Simulation summary

YInSc2N4 in No. 160 by DFT (PBEsol) (remark: doubtful) → hole mass (harmonic mean over directions) 0.406 m_e
YHfGe in P4/nmm by PET-OMAD-S (machine-learned potential) → shear modulus (Hill average) 46.44 GPa, Young's modulus (Hill average) 117.9 GPa, elastic constant C11 130.7 GPa, elastic constant C12 82.63 GPa, elastic constant C13 44.81 GPa, elastic constant C33 162.7 GPa
MoLaN3 in No. 11 by DFT (PBEsol) → volume 16.5 Å³/atom
InNaRb2I4 in No. 10, under biaxial strain of +1.5% in the (100) plane by DFT (PBEsol) → lowest optical phonon at the zone centre (negative if imaginary) 21.64 cm⁻¹, mean electronic relative permittivity 3.744, long-wavelength refractive index (mean over directions) 1.935
wurtzite cadmium oxide, relaxed from Cmc2_1 by TPSS → computed band gap 0.00 eV; vs lab value: CdO (Fm-3m): optical gap = 2.1 eV (mostly optical values, may exceed electronic gap)
Dy2Ni2Te in P-6m2 by DFT (PBEsol) → density of states within about 0.2 eV of the Fermi level 3.404 states/eV per atom, spin polarisation near the Fermi level -77.45 %, largest spin moment on one atom 4.612 μB
CaTi2O4-type magnesium aluminate by TM → volume 8.5 Å³/atom; vs lab value: MgAl2O4 (Fd-3m): volume = 9.45 Å³/atom (diffraction)
ordered ZrS0.5Se1.5 in No. 164 by rVV10 → lowest optical phonon at the zone centre (negative if imaginary) 61.27 cm⁻¹